Simulation summary

- RbO2Cl in Cmcm, on the lattice of KO2Cl: r²SCAN+D4 static dielectric constant ε_0 5.3
- CsRb2Na3As2 in #166: HSE06 (remark: doubtful: the cell and its end members may not have kept one structure) ΔH_mix relative to Cs3Na3As2 (R-3m) and Rb3Na3As2 (R-3m) -10.11 meV atom⁻¹
- BaCuGaGe2 in #119: r²SCAN+SOC atomic volume 21.1 A^3/atom
- MgZn2O3 in #156, (0001) plane strained biaxially by +3%, remaining dimensions unchanged: HSE06 computed bandgap energy 2.68 eV [experiment: MgZn2O3 (alloy, P63mc): band gap = 3.99 eV (film, optical transmission)]
- CsK3H4O4 in P1: r2SCAN atomic volume 15.1 A^3/atom
- LuAuO2 in #194: r2SCAN conduction-band effective mass 0.61 mₑ
- LuCuSi in #194: BEEF-vdW density of electronic states g(E) within roughly 0.2 eV on either side of the Fermi level 0.310 states/eV per atom
- CaAg2 in #74: OFR2 (remark: doubtful: it includes the strain energy of another functional's geometry) E_f -0.26 eV/atom [experiment: formation enthalpy = -72.31 kJ/mol (KHg2 type, solution calorimetry)]
- ZrPt2Ga in #194: optB88-vdW E_f -0.99 eV/atom
- CoS in #129: HISS largest atomic spin magnetic moment 0.720 μB
- ZrNiCuSi2 in I-4m2, +1.2% uniaxial strain along [100]: HSE06 atomic volume 13.9 A^3/atom
- Rb2SeCl6 in #225: r2SCAN atomic volume 28.2 A^3/atom [experiment: volume = 27.59 Å³/atom (diffraction)]
- Fe2RhAu in #12: PBEsol+DMFT largest screened d-shell local moment in the paramagnetic phase 2.672 μB, largest instantaneous d-shell magnetic moment 2.860 μB
- Rb2AuH5 in #107: PBEsol+D3(BJ) atomic volume 17.9 A^3/atom
- BeZnSe2 in P-4m2: LDA+SOC computed minimum direct band gap 2.040 eV
- Be2Cd3Te5 in I-4m2: PBEsol static dielectric constant ε_0 11.0